Measurements on SrGa4 (I4/mmm) find a volume of 21.22 Å³/atom (120 K, diffraction). PET-OMAD-S (machine-learned potential) gives intermetallic SrGa₄ in Fmmm a V/N of 20.5 Å^3/atom.